{"formula": "PZT 50/50", "sg": "#107", "case": "F substitutional on O (F_O) (site 2 of 3), 1 in every 18 substituted", "xc": "PBE", "remark": "doubtful: the moment doesn't fit the electron count, so bands are partly filled on this k-mesh", "calculated widest DOS gap near the Fermi level EF [eV]": 2.259, "calculated energy of the lowest unoccupied state relative to the highest occupied state [eV]": 0.000}
{"formula": "BaMn2Sb2", "sg": "I4/mmm", "xc": "PBE0", "calculated widest DOS gap near the Fermi level EF [eV]": 1.421, "calculated energy of the lowest unoccupied state relative to the highest occupied state [eV]": 1.421, "highest spin magnetic moment among all atomic sites [Bohr magnetons]": 4.351, "measured": "band gap 0.41 eV (tetragonal ThCr2Si2-type, four-probe electrical resistivity), ordered moment 3.83 μB (tetragonal ThCr2Si2-type, single crystal, for Mn, 6 K, single-crystal neutron diffraction)"}
{"formula": "Hf₂ZrSnO₈", "sg": "#47", "xc": "r²SCAN+rVV10", "calculated widest DOS gap near the Fermi level EF [eV]": 3.020, "calculated energy of the lowest unoccupied state relative to the highest occupied state [eV]": 3.020}
{"formula": "Li₁₂WMoN₈", "sg": "#115", "case": "neutral missing N atom (v_N) (next to 6 Li and 1 Mo), 44 atoms/cell", "xc": "HSE06@PBE", "calculated widest DOS gap near the Fermi level EF [eV]": 1.493, "calculated energy of the lowest unoccupied state relative to the highest occupied state [eV]": 0.817, "cell spin magnetic moment [Bohr magnetons]": 1, "highest spin magnetic moment among all atomic sites [Bohr magnetons]": 0.343}
{"formula": "zinc-blende beryllium selenide", "case": "neutral H interstitial defect (Hᵢ), 54 atoms/cell", "xc": "HSEsol", "calculated widest DOS gap near the Fermi level EF [eV]": 1.324, "calculated energy of the lowest unoccupied state relative to the highest occupied state [eV]": 0.943, "cell spin magnetic moment [Bohr magnetons]": 1, "highest spin magnetic moment among all atomic sites [Bohr magnetons]": 0.244, "measured": "undoped BeSe (F-43m): band gap 4.2 eV"}
{"formula": "molybdenite (molybdenum disulfide)", "sg": "#194", "case": "Te substitutional on S (Te_S), 1 in every 16 substituted", "xc": "HSE06@PBE", "calculated widest DOS gap near the Fermi level EF [eV]": 1.197, "calculated energy of the lowest unoccupied state relative to the highest occupied state [eV]": 1.197}
{"formula": "NaBiTeSe", "sg": "#156", "case": "Pb substitutional on Na (Pb_Na) (5-fold site), 1 in every 8 substituted", "xc": "HSE06", "calculated widest DOS gap near the Fermi level EF [eV]": 1.116, "calculated energy of the lowest unoccupied state relative to the highest occupied state [eV]": 0.000, "cell spin magnetic moment [Bohr magnetons]": 1, "highest spin magnetic moment among all atomic sites [Bohr magnetons]": 0.114}
{"formula": "Pb2SSe", "sg": "C2/m", "xc": "MS2", "calculated widest DOS gap near the Fermi level EF [eV]": 0.441, "calculated energy of the lowest unoccupied state relative to the highest occupied state [eV]": 0.441, "measured": "PbS0.5Se0.5 (alloy, Fm-3m): band gap 0.33 eV (300 K)"}
{"formula": "WS2", "sg": "P63/mmc", "case": "Te substituting for S, 1 in 16", "xc": "HSE06@PBE", "calculated widest DOS gap near the Fermi level EF [eV]": 1.292, "calculated energy of the lowest unoccupied state relative to the highest occupied state [eV]": 1.292, "measured": "WS2 (P63/mmc): band gap 1.3 eV (single crystal, p-type)"}
{"formula": "GaAl3P4", "sg": "P1", "xc": "HSE06@PBE", "calculated widest DOS gap near the Fermi level EF [eV]": 2.295, "calculated energy of the lowest unoccupied state relative to the highest occupied state [eV]": 2.295}
{"formula": "Ba2SrTi3O9", "sg": "Amm2", "xc": "HSE06", "calculated widest DOS gap near the Fermi level EF [eV]": 3.479, "calculated energy of the lowest unoccupied state relative to the highest occupied state [eV]": 3.479}
{"formula": "InGa₃Se₂S₂", "sg": "#156", "case": "Cd substitutional on Ga (Cd_Ga) (next to 1 Ga and 3 S), 1 in every 12 substituted", "xc": "PBE+D3(BJ)", "remark": "doubtful: the moment doesn't fit the electron count, so bands are partly filled on this k-mesh", "calculated widest DOS gap near the Fermi level EF [eV]": 0.616, "calculated energy of the lowest unoccupied state relative to the highest occupied state [eV]": 0.000}
{"formula": "MgZn₂Te₃", "sg": "#25", "case": "neutral missing Zn atom (v_Zn) (site 2 of 3), 24 atoms/cell", "xc": "PBEsol", "calculated widest DOS gap near the Fermi level EF [eV]": 1.116, "calculated energy of the lowest unoccupied state relative to the highest occupied state [eV]": 0.000}
{"formula": "magnesium titanate", "case": "neutral missing O atom (v_O) in a sheet, 30 atoms/cell", "xc": "HSE06", "calculated widest DOS gap near the Fermi level EF [eV]": 4.379, "calculated energy of the lowest unoccupied state relative to the highest occupied state [eV]": 0.209}
{"formula": "β-silicon nitride", "sg": "#176", "case": "C substitutional on N (C_N) (site 2 of 2), 1 in every 16 substituted", "xc": "SCAN", "calculated widest DOS gap near the Fermi level EF [eV]": 2.484, "calculated energy of the lowest unoccupied state relative to the highest occupied state [eV]": 1.227, "measured": "undoped Si3N4 (amorphous): band gap 5.0 eV (298 K)"}
{"formula": "cadmium metastannate", "sg": "#155", "xc": "PBE", "calculated widest DOS gap near the Fermi level EF [eV]": 0.570, "calculated energy of the lowest unoccupied state relative to the highest occupied state [eV]": 0.570, "measured": "CdSnO3 (perovskite): band gap 3.0 eV"}
{"formula": "magnesium phosphide", "sg": "#164", "case": "neutral missing Mg atom (v_Mg) (6-fold site), 30 atoms/cell", "xc": "PBEsol", "remark": "doubtful: the moment doesn't fit the electron count, so bands are partly filled on this k-mesh", "calculated widest DOS gap near the Fermi level EF [eV]": 1.114, "calculated energy of the lowest unoccupied state relative to the highest occupied state [eV]": 0.000, "measured": "undoped Mg3P2 (Ia-3): band gap 1.6 eV (approximate value)"}
{"formula": "KTaO3", "sg": "Pm-3m", "xc": "PBEsol", "calculated widest DOS gap near the Fermi level EF [eV]": 2.066, "calculated energy of the lowest unoccupied state relative to the highest occupied state [eV]": 2.066, "measured": "band gap 3.6 eV (perovskite)"}
{"formula": "ferroelectric lithium niobate", "xc": "LAK", "calculated widest DOS gap near the Fermi level EF [eV]": 4.066, "calculated energy of the lowest unoccupied state relative to the highest occupied state [eV]": 4.066, "measured": "band gap 4.2 eV (trigonal, single crystal)"}
{"formula": "sodium molybdate", "sg": "#227", "case": "Nb substitutional on Mo (Nb_Mo), 1 in every 8 substituted", "xc": "HSE03", "calculated widest DOS gap near the Fermi level EF [eV]": 4.699, "calculated energy of the lowest unoccupied state relative to the highest occupied state [eV]": 0.586, "cell spin magnetic moment [Bohr magnetons]": 1, "highest spin magnetic moment among all atomic sites [Bohr magnetons]": 0.230, "measured": "undoped Na2MoO4 (Fd-3m): optical gap 4.57 eV (absorption edge from [F(R)hv]^2 plot, UV-Vis diffuse reflectance)"}
{"formula": "SnSi7C8", "sg": "Cm", "case": "neutral C vacancy (site 1 of 8), 32-atom cell", "xc": "HSE06@PBE", "remark": "doubtful: the cell, or its vacuum, may be too small for this result", "calculated widest DOS gap near the Fermi level EF [eV]": 2.006, "calculated energy of the lowest unoccupied state relative to the highest occupied state [eV]": 2.006}
{"formula": "MgCoO2", "sg": "Pmn21", "case": "neutral Co-on-Mg antisite, 32-atom cell", "xc": "B3LYP", "remark": "not the ground state", "calculated widest DOS gap near the Fermi level EF [eV]": 3.070, "calculated energy of the lowest unoccupied state relative to the highest occupied state [eV]": 3.070, "cell spin magnetic moment [Bohr magnetons]": 27, "highest spin magnetic moment among all atomic sites [Bohr magnetons]": 2.489}
{"formula": "Ga5AlP6", "sg": "P3m1", "case": "Sn substituting for Ga (site 1 of 5), 20% Sn", "xc": "PBE+D3(BJ)", "remark": "doubtful", "calculated widest DOS gap near the Fermi level EF [eV]": 0.383}
{"formula": "LiCl", "sg": "P3m1", "xc": "HSE06@PBE", "calculated widest DOS gap near the Fermi level EF [eV]": 7.181, "calculated energy of the lowest unoccupied state relative to the highest occupied state [eV]": 7.181, "measured": "LiCl (rock-salt, Fm-3m): band gap 9.5 eV (approximate)"}